Computed values

We ran r2SCAN+SOC on monoclinic InAg2SnBi [C2/m, #12] and found that its density of states N(E) averaged over approximately EF ± 0.2 eV is 0.405 states/eV per atom.

We ran DFT-r2SCAN on tetragonal FeCo2Ge [P4/mmm, #123] (-1.6% biaxial strain in the (001) plane) and found that its density of states N(E) averaged over approximately EF ± 0.2 eV is 0.319 states/eV per atom, its average vF is 5.278 10⁵ m/s, its near-EF spin polarization is 10.54 % and its largest local magnetic moment (spin contribution) is 2.994 μB.

We ran WC on tetragonal WMo2Ni2 [I4mm, #107] and found that its density of states N(E) averaged over approximately EF ± 0.2 eV is 0.367 states/eV per atom.

We ran optB86b-vdW on Pd3CuIn2 [P3m1] (remark: doubtful) and found that its density of states N(E) averaged over approximately EF ± 0.2 eV is 0.412 states/eV per atom.

When Al2Zr2Se3S3 [Pm] (on the lattice of Sc2Zr2Se3S3) is calculated with rev-vdW-DF2, the density of states N(E) averaged over approximately EF ± 0.2 eV is 0.362 states/eV per atom.

When orthorhombic TaVMo [Imma, #74] (+1.2% shear strain between [010] and [001]) is calculated with DFT-r2SCAN, the density of states N(E) averaged over approximately EF ± 0.2 eV is 0.447 states/eV per atom, the strain energy per atom is 0.583 meV atom⁻¹ and the shearing stress is 0.982 GPa.

We ran MVS on tetragonal LaTeSe2O [P4/nmm, #129] (+1.5% biaxial strain in the (001) plane) and found that its density of states N(E) averaged over approximately EF ± 0.2 eV is 0.163 states/eV per atom.

We ran DFT-r2SCAN on orthorhombic Mo2IrAg2Pt3 [Pmm2, #25] (-3% uniaxial strain along [001], other dimensions held) and found that its density of states N(E) averaged over approximately EF ± 0.2 eV is 0.846 states/eV per atom, its strain energy per atom is 16.36 meV atom⁻¹ and its uniaxial stress (tension positive) is -12.03 GPa.

We ran DFT-PBEsol on tetragonal Ag5Sn4 [I4/mmm, #139] and found that its density of states N(E) averaged over approximately EF ± 0.2 eV is 0.346 states/eV per atom.

When cubic Ca6In2O [Fm-3m, #225] (+1% biaxial strain in the (110) plane) is calculated with HSE03, the density of states N(E) averaged over approximately EF ± 0.2 eV is 0.928 states/eV per atom, the strain energy per atom is 1.312 meV atom⁻¹ and the half-trace of the in-plane stress tensor (compression negative) is 0.745 GPa.

When monoclinic Pd2Cu2Ag3 [Cm, #8] is calculated with DFT-r2SCAN, the density of states N(E) averaged over approximately EF ± 0.2 eV is 0.277 states/eV per atom.

When orthorhombic RuCo2GeSi2 [Amm2, #38] (+2% uniaxial strain along [001], other dimensions held) is calculated with DFT-PBEsol (remark: doubtful: the average over energy may be far from the value at the Fermi level itself, and can even change the other way), the density of states N(E) averaged over approximately EF ± 0.2 eV is 0.588 states/eV per atom.

When tetragonal Ta5Nb3 [P4/mmm, #123] (+1.5% biaxial strain in the (001) plane) is calculated with SOGGA, the density of states N(E) averaged over approximately EF ± 0.2 eV is 1.442 states/eV per atom and the half-trace of the in-plane stress tensor (compression negative) is 4.265 GPa.

When ScPt3Ge [P4mm] (on the lattice of YPt3Ge) is calculated with r2SCAN-L, the density of states N(E) averaged over approximately EF ± 0.2 eV is 0.385 states/eV per atom.

When FeCo5Au2N2 [I4/mmm] is calculated with v2-sregTM, the density of states N(E) averaged over approximately EF ± 0.2 eV is 0.601 states/eV per atom, the near-EF spin polarization is -56.80 % and the largest local magnetic moment (spin contribution) is 2.357 μB.

When RuMo5Cu2 [P-6m2] (on the lattice of RuCo5Cu2) is calculated with GAM, the density of states N(E) averaged over approximately EF ± 0.2 eV is 0.942 states/eV per atom.

When hexagonal SrAgSn [P-6m2, #187] is calculated with r2SCAN+D3(BJ)-ATM, the density of states N(E) averaged over approximately EF ± 0.2 eV is 0.237 states/eV per atom.

When rhombohedral VHfTaS6 [R3, #146] is calculated with v2-sregTM, the density of states N(E) averaged over approximately EF ± 0.2 eV is 0.442 states/eV per atom, the near-EF spin polarization is 91.54 % and the largest local magnetic moment (spin contribution) is 1.568 μB.

When anti-CdI2-type dititanium monoxide (+4.5% shear strain between [0001] and [1-100]) is calculated with DFT (LDA), the density of states N(E) averaged over approximately EF ± 0.2 eV is 0.378 states/eV per atom, the average vF is 3.549 10⁵ m/s, the strain energy per atom is 7.488 meV atom⁻¹ and the shearing stress is 4.020 GPa.

We ran LAK on orthorhombic Ru3Ni [Pmm2, #25] and found that its density of states N(E) averaged over approximately EF ± 0.2 eV is 1.041 states/eV per atom and its average vF is 3.462 10⁵ m/s.

When orthorhombic TaMoW6 [Cmmm, #65] is calculated with TM (remark: doubtful), the density of states N(E) averaged over approximately EF ± 0.2 eV is 0.382 states/eV per atom.

We ran DFT-PBEsol on tetragonal Au3VO4 [I-42m, #121] and found that its density of states N(E) averaged over approximately EF ± 0.2 eV is 0.392 states/eV per atom.

When orthorhombic SbSe [Imm2, #44] (-4.5% biaxial strain in the (010) plane) is calculated with rev-vdW-DF2, the density of states N(E) averaged over approximately EF ± 0.2 eV is 0.122 states/eV per atom, the strain energy per atom is 52.69 meV atom⁻¹ and the half-trace of the in-plane stress tensor (compression negative) is -7.034 GPa.

We ran optB88-vdW on cubic PdAgZnAl [F-43m, #216] (on the lattice of PdAgZnIn) and found that its density of states N(E) averaged over approximately EF ± 0.2 eV is 0.313 states/eV per atom and its average vF is 11.53 10⁵ m/s.

Measurements on unstrained Mn3Sn (P63/mmc) find an ordered moment of 3 μB (for Mn, by neutron diffraction). When Mn3Sn [P63/mmc] (+3.6% shear strain between [0001] and [1-100]) is calculated with HISS, the density of states N(E) averaged over approximately EF ± 0.2 eV is 0.402 states/eV per atom, the near-EF spin polarization is -38.54 % and the largest local magnetic moment (spin contribution) is 3.778 μB.

When PbNbS3 [Pm-3m] is calculated with DFT-HSE06, the density of states N(E) averaged over approximately EF ± 0.2 eV is 0.319 states/eV per atom.

We ran DFT-r2SCAN on Al3Te2Se2 [C2/m] (+0.75% biaxial strain in the (100) plane) and found that its density of states N(E) averaged over approximately EF ± 0.2 eV is 0.217 states/eV per atom, its strain energy per atom is 0.911 meV atom⁻¹ and its half-trace of the in-plane stress tensor (compression negative) is 0.799 GPa.

We ran SOGGA11 on monoclinic Cu4MnTe3Se [Cm, #8] and found that its density of states N(E) averaged over approximately EF ± 0.2 eV is 0.385 states/eV per atom, its near-EF spin polarization is 54.79 % and its largest local magnetic moment (spin contribution) is 3.320 μB.

When rhombohedral La2ScTe [R-3m, #166] is calculated with LAK, the density of states N(E) averaged over approximately EF ± 0.2 eV is 0.804 states/eV per atom and the average vF is 2.670 10⁵ m/s.

When monoclinic MoCo2NiSi5 [Cm, #8] is calculated with DFT-PBEsol, the density of states N(E) averaged over approximately EF ± 0.2 eV is 0.156 states/eV per atom.

When rhombohedral Ga4AlN2As3 [R3m, #160] is calculated with DFT-r2SCAN, the density of states N(E) averaged over approximately EF ± 0.2 eV is 0.063 states/eV per atom.

We ran rev-vdW-DF2 on orthorhombic Hf3W [Immm, #71] and found that its density of states N(E) averaged over approximately EF ± 0.2 eV is 0.968 states/eV per atom and its average vF is 3.632 10⁵ m/s.